Calculations on CsZnVO₄ (Pna2₁) (temperature: 300) with Boltzmann equation in PET-MAD, on a structure that the potential relaxed and DFT didn't yield an average phonon broadening relative to mode frequency at 300 K from the BTE with a machine-learning force field of 14.7 %.
Calculations on ScAg₄ (I4/m) with r2SCAN yield a volume per atom of 17.8 Å^3/atom. Experiment gives it a volume of 17.58 Å³/atom (diffraction).
With r2SCAN, we obtain for LaNi₄In (Cmmm) (element: Ni) an avg. screening shift (Ni 2p3/2) of -0.26 eV.
With G0W0 from r2SCAN, we obtain for TiNbSbO₆ (C2) (gap: G0W0, wavelength: 589, thickness: 500) a one-shot GW gap Eg to which the spectrum is adjusted of 3.80 eV.
Calculations on ordered Ga₀.₅Al₀.₅P (P-4m2) with HSE06, of the electrons alone, at long wavelengths yield a birefringence of 0.001 and an optical index n of 2.840.
With PBEsol, we obtain for HgNb₃S₆ (P-6m2) a ΔEf of -0.99 eV atom⁻¹.
With PBE, we obtain for Sc₃W₂NiSi₃ (Amm2) a volume per atom of 16.4 Å^3/atom.
With DD-r2SCANH with spin-orbit coupling, we obtain for ZnBeSe₂ (Cm) an energy by which the lowest direct gap exceeds the band gap with the DD-r2SCANH functional of 0.00 eV.
Calculations on AgICl₂ (Ibam) with r2SCAN+D4 yield a magnetic moment per atom of 0.00 μ_B/atom.
With HSE06, we obtain for AgP₈I (Pm) a theoretical bandgap of 1.15 eV.
With linear response in r2SCAN, we obtain for Pt4PbSb7 (R3) an electron-phonon coupling constant λ (r2SCAN) of 0.33.
With r2SCAN+U, we obtain for CdCo2O4 (Fd-3m) a magnetic moment per atom of 0.00 μ_B/atom.
With rev-vdW-DF2, we obtain for LiSr₃Bi₄I₂ (I4/mmm) a volume per atom of 33.0 Å^3/atom.
With r2SCAN+rVV10, we obtain for K₃TaSe₂S₂ (Fmm2) a volume per atom of 30.1 Å^3/atom.
Calculations on Cs₂Bi₂ZrO₆ (R-3m) with r2SCAN (remark: without LO-TO splitting) yield an ω_max(Γ) of 655 cm^-1.
With r2SCAN, we obtain for ScTiN₂ (I4₁/amd) a ΔEf of -2.04 eV atom⁻¹.